DFT results

## Ga6PAs5 (R3)
WC results
directional harmonic mean hole mass ⟨1/mh*⟩⁻¹: 0.113 m₀

## Pd2AuCuSn4 (P312)
vdW-DF3-opt2 results
remark: doubtful: it includes the strain energy of another functional's geometry
formation energy: -0.3 eV per atom

## TiNi2Si6 (Immm), biaxially strained by +1% in the (010) plane
MACE-MPA-0 (machine-learned potential) results
E_strained − E_unstrained: 1.084 meV per atom
average in-plane stress (tensile positive): 1.226 GPa

## PtCd7 (Fm-3m)
r2SCAN results
nearest-neighbor distance averaged over all atoms: 3.036 Å
lattice constant a: 8.587 Å
⟨d⟩ from the Cd site to its 12 NNs: 3.036 Å

## SrZnO2 (P4/mmm)
PET-OMat-S (machine-learned potential) results
remark: without LO-TO splitting
highest phonon wavenumber at q = 0 (without LO–TO splitting): 458 cm-1

## Li3CuI4 (Amm2)
PBEsol+U results
electron band mass: 0.28 m₀

## C22H12N2O2S (P-1), pressurized to 1.5 GPa
SCC-DFTB+LJ (tight binding) results
calculated E_gap: 1.5 eV

## C38H22 (P21/c), pressurized to 0.5 GPa
r²SCAN+D3(BJ) results
lattice constant a: 11.43 Å
b lattice parameter: 5.794 Å
unit cell dimension c: 17.94 Å
mass density: 1.353 g/cm3
nearest-neighbor distance averaged over all atoms: 1.156 Å
shortest bond length from C to its first coordination sphere: 1.079 Å
observed: C38H22 (P21/c): a = 11.787, b = 5.957, c = 18.334 Å (single crystal, 173 K, single-crystal X-ray diffraction, on the paper's own axes)

## Fe2CoB2 (P4/mbm)
PBEsol results
volume per atom: 8 Å^3/atom

## MnCr2SnO6 (R3)
SevenNet-0 (machine-learned potential) results
shear modulus (VRH average): 57.85 GPa
VRH-averaged elastic modulus E: 155.7 GPa
C11: 265.9 GPa
C12: 153.2 GPa
C13: 123.2 GPa
C33: 204.4 GPa

## FeMn3Ni3 (P1)
PBEsol results
volume per atom: 11 Å^3/atom

## BeMn3Te4 (P-4m2)
HSE06 results
calculated E_gap: 2.5 eV

## Cr2PdB2 (Immm)
PBEsol results
remark: not the ground state; doubtful
formation energy: -0.2 eV per atom

## P4SO6 (P21/c)
r²SCAN+D3(BJ) results
directional harmonic mean hole mass ⟨1/mh*⟩⁻¹: 1.037 m₀

## Y4Al3GaO12 (P-1)
PBEsol results
volume per atom: 10 Å^3/atom

## rock-salt NaF (Fm-3m), +1.6% biaxial strain in the (001) plane
PBEsol+D3(BJ) results
directional harmonic mean hole mass ⟨1/mh*⟩⁻¹: 2.312 m₀
E_strained − E_unstrained: 2.054 meV per atom
average in-plane stress (tensile positive): 2.033 GPa

## ordered Sc0.25Al0.75N (P-43m)
r2SCAN results
calculated E_gap: 3.8 eV

## CuMoO4-III
PBEsol+SOC results
remark: not the ground state; doubtful
mean density of states in a window of roughly ±0.4 eV centred on EF: 0.355 states/eV per atom
largest on-site spin moment: 0.001 μ_B

## BeCdHgSe3 (P3m1), biaxially strained by +1% in the (0001) plane
GLLB-SC results
electron band mass: 0.09 m₀

## Pb3SnS4 (C2/c), ε_[001] = -0.5%, uniaxial
N12 results
volume per atom: 26 Å^3/atom

## GeSi5 (P-3m1)
GFN1-xTB (tight binding) results
volume per atom: 22 Å^3/atom

## Hg6TeSe5 (P1)
r2SCAN results
volume per atom: 29 Å^3/atom

## LiTiNO (Pmmn)
PBEsol results
B0: 154 GPa

## KTmS2 (R-3m)
r2SCAN results
net spin moment: 0.5 μB/atom